DFT results

## monoclinic La2O(CN2)2 (C2/c)
DFT-PBE results
volume: 14.1 Å³ per atom
measured: volume 13.86 Å³/atom (diffraction)

## 2-manganese tetraphosphide
DFT (r2SCAN) results
volume: 14.5 Å³ per atom
measured: volume 14.61 Å³/atom (diffraction)

## trigonal CsLi3Cd2Se4 (P-3m1)
DFT (r2SCAN) results
volume: 25.1 Å³ per atom

## triclinic silicon dibromide (SiBr2) (P-1)
r²SCAN+D4 results
volume: 29.5 Å³ per atom
measured: SiBr2 (C2/c): volume 34.42 Å³/atom (250 K, diffraction)